Computed values

Within mBEEF, Ag3InGa2Se6 [C2/m] is found to have a D(E) averaged from about 0.4 eV below to about 0.4 eV above E_F of 0.287 states/eV per atom.

AlBaCaO6Ru [F-43m, no. 216] was studied in HSE06 hybrid DFT (remark: not the ground state), where its maximum site-projected spin moment equals 1.768 μB.

Within EV93, AlC3Cr2Ta2 [P63/mmc, no. 194] is found to have a magnetic moment per atom of 0.32 μB/atom.

As2Li3Y [P-3m1, no. 164] was studied in GGA-PBEsol, where its C44 equals 50.25 GPa, its VRH Poisson's ratio equals 0.171, its longitudinal sound speed in the polycrystalline material equals 5.400 km s⁻¹, its aggregate shear-wave velocity V_S equals 3.403 km s⁻¹ and its θ_D^el equals 433.9 K.

AgO8P2Rh [C2/m, no. 12] was studied in PBEsol+SOC, where its D(E) averaged from about 0.4 eV below to about 0.4 eV above E_F equals 0.510 states/eV per atom, its maximum site-projected spin moment equals 0.105 μB and its magnitude of the largest atomic orbital magnetic moment equals 0.035 μB.

Within r2SCAN meta-GGA, BiMgN4SbZn [Pc, no. 7] (biaxially strained by -1% in the (001) plane) is found to have a unit-cell parameter a of 5.516 Å, a b-axis length of 5.780 Å, a unit-cell edge length c of 9.232 Å, a mass per unit volume of 6.697 g/cm³, an avg. NN distance r_NN of 2.052 Å and a minimum first-shell coordination distance d_min of Sb of 1.979 Å.

Within GGA-PBEsol, Cu4InMn [F-43m, no. 216] (tetrahedral spin order) (remark: doubtful) is found to have a relative total energy (ferromagnetic start = 0) of 65.41 meV per Mn atom.

Within PET-OMat-S (machine-learned potential), Ge3Pt2 [P63/mmc, no. 194] is found to have a C11 of 155.5 GPa, a C12 of 102.6 GPa, a C13 of 85.19 GPa, a C33 of 220.9 GPa and a C44 of -19.37 GPa.

GaAl4Sb5 [I-4m2] was studied in MACE-MPA-0 (machine-learned potential), where its enthalpy of formation equals -0.17 eV per atom.

PtTe2 [Pa-3, no. 205] was studied in PET-MAD-S 1.6 (machine-learned potential), where its V/N equals 24.9 Å3/atom. Measurements on PtTe2 (P-3m1) find a volume of 24.43 Å³/atom (diffraction).

Within BLYP, Ag2BaSe4Sn [P-42c, no. 112] (remark: doubtful: it includes the strain energy of another functional's geometry) is found to have an enthalpy of formation of -0.64 eV per atom.

Within SCAN, TlI-type SSn (+1.6% [010] uniaxial strain, lateral dimensions fixed) is found to have a threshold energy for strong absorption (10 per micrometer) of 1.491 eV, a spectral reflectance at 589 nm of 49.46 %, a real part of the complex refractive index at 589 nm of 5.136, a k (589 nm) of 1.732, a real part of the complex refractive index at 193 nm of 1.254 and a k (193 nm) of 2.097. Experimentally, unstrained SSn (orthorhombic) has a refractive index of 3.6 (single crystal, infrared, extrapolated to zero wavelength, excluding lattice and free-carrier parts, infrared reflection).

As2CoW [P63/mmc, no. 194] was studied in HSE12s, where its D(E) averaged from about 0.2 eV below to about 0.2 eV above E_F equals 0.405 states/eV per atom, its G_VRH equals 109.7 GPa, its polycrystalline Young's modulus (Hill) equals 275.3 GPa, its C11 equals 302.5 GPa, its C12 equals 118.2 GPa and its C13 equals 142.4 GPa.

Within PET-OMat-S (machine-learned potential), GeMgPb2Te4 [Cmmm, no. 65] is found to have a G_VRH of 21.57 GPa, a polycrystalline Young's modulus (Hill) of 55.25 GPa, a VRH Poisson's ratio of 0.281, a longitudinal sound speed in the polycrystalline material of 3.252 km s⁻¹, an aggregate shear-wave velocity V_S of 1.795 km s⁻¹ and a θ_D^el of 188.2 K.

Within N12, BaCu2S4Ti [I222, no. 23] (at 4.5 gigapascals) is found to have a theoretical band-gap energy of 0.43 eV.

In5LaLi [P4/mmm, no. 123] was studied in HSE06 hybrid DFT (remark: without LO-TO splitting), where its highest optical phonon frequency at Γ equals 348 cm^-1.

ordered In0.6Al0.4As0.4Sb0.6 [R3m, no. 160] was studied in r2SCAN meta-GGA, where its enthalpy of formation equals -0.27 eV per atom.

Al3Fe2Pt [P4/mmm, no. 123] (+2% uniaxial strain parallel to [100]) was studied in r2SCAN meta-GGA, where its unit-cell edge length c equals 8.677 Å, its mass per unit volume equals 8.677 g/cm³, its avg. NN distance r_NN equals 2.482 Å, its minimum first-shell coordination distance d_min of Al equals 2.438 Å and its largest Al–ligand distance in the first coordination shell equals 2.971 Å.

Within GGA-PBEsol, AlGaInSb3 [Cm, no. 8] (-1.5% uniaxial strain parallel to [001]) is found to have a V/N of 30.5 Å3/atom.

Co3Pt2Rh [Pmm2, no. 25] was studied in MACE-MPA-0 (machine-learned potential), where its G_VRH equals 97.00 GPa, its polycrystalline Young's modulus (Hill) equals 255.7 GPa, its VRH Poisson's ratio equals 0.318, its longitudinal sound speed in the polycrystalline material equals 5.121 km s⁻¹, its aggregate shear-wave velocity V_S equals 2.645 km s⁻¹ and its θ_D^el equals 371.4 K.

KO6PbZr2 [C2/c, no. 15] was studied in MACE-MPA-0 (machine-learned potential), where its wavenumber of the lowest-lying optical phonon at the Brillouin zone centre (negative if imaginary) equals -152.3 cm^-1.

Within HSE06+D3(BJ), NiS2 [P63mc, no. 186] (-2.4% uniaxial strain parallel to [11-20]) is found to have a D(E) averaged from about 0.2 eV below to about 0.2 eV above E_F of 0.188 states/eV per atom.

CoK2Te2 [Ibam, no. 72] (FM spin arrangement) was studied in HSE06 hybrid DFT, where its maximum site-projected spin moment equals 2.334 μB.

β-Ge2Mo (under biaxial strain of +2.4% in the (100) plane, other dimensions fixed) was studied in HSE06 hybrid DFT, where its D(E) averaged from about 0.2 eV below to about 0.2 eV above E_F equals 0.094 states/eV per atom.

Se2W [P-6m2, no. 187] (at 1.5 gigapascals) was studied in rev-vdW-DF2, where its V/N equals 20.5 Å3/atom. In the lab, Se2W (P63/mmc) at ambient pressure shows a volume of 20.15 Å³/atom (diffraction).

Within PET-MAD-S 1.6 (machine-learned potential), Ga2N3P3Sc4 [P3m1, no. 156] is found to have a V/N of 18.0 Å3/atom.

Within r2SCAN+D3(BJ)-ATM, C10H10Cl4N2Zn [P21/c, no. 14] (remark: doubtful) is found to have a directionally averaged hole effective mass (harmonic mean) of 4.404 m_0.

CaLi4P2 [R-3m, no. 166] was studied in DD-RSH-CAM, where its theoretical band-gap energy equals 1.85 eV.

BaTi2SnO6 [P4/mmm] was studied in r2SCAN meta-GGA, where its median of the energy distribution of optical transitions equals 5.597 eV.

Within HSE12s, FeTi5 [Cmmm, no. 65] is found to have a V/N of 15.6 Å3/atom.

Within PET-OMAD-S+D3(BJ) (machine-learned potential), Na2O [Fd-3m, no. 227] (biaxially strained by +1% in the (111) plane) is found to have a V/N of 40.4 Å3/atom. In experiments on unstrained Na2O (Fm-3m), the volume is 14.25 Å³/atom (diffraction).

Sr2CuO2Cl2 [I4/mmm] (+3% uniaxial strain along [110], other dimensions held) was studied in SCAN+rVV10, where its D(E) averaged from about 0.2 eV below to about 0.2 eV above E_F equals 0.128 states/eV per atom.